First-principles data

When NaLi₂Se₉ (Imm2) is calculated with r2SCAN, the a is 7.243 Å, the b-axis lattice constant is 10.77 Å, the c is 7.579 Å, the density is 4.201 g cm⁻³, the nearest-neighbor distance averaged over all atoms is 2.449 Å and the average Se nearest-neighbor distance is 2.298 Å. We ran r²SCAN+D3(BJ) on HfZrS₄ (C2/m) and found that its a is 12.13 Å, its b-axis lattice constant is 3.648 Å, its c is 6.320 Å, its density is 4.800 g cm⁻³, its nearest-neighbor distance averaged over all atoms is 2.540 Å and its β (conventional cell) is 100.0 degrees. We ran r2SCAN on CdHg₃Zn₄S₈ (P3m1) and found that its a is 3.972 Å, its c is 26.43 Å, its density is 5.668 g cm⁻³ and its nearest-neighbor distance averaged over all atoms is 2.403 Å. When cubic inverse perovskite Ca₃GeO (at 4 GPa) is calculated with r2SCAN, the a is 4.619 Å, the density is 3.519 g cm⁻³, the nearest-neighbor distance averaged over all atoms is 2.501 Å, the shortest O–X distance (X in the first shell) is 2.310 Å, the maximum distance from O to its first-shell neighbors is 2.310 Å and the (V − V_0)/V_0 is -5.350 %. As measured, Ca3GeO (Pm-3m) at ambient pressure has a = 4.728 Å (diffraction).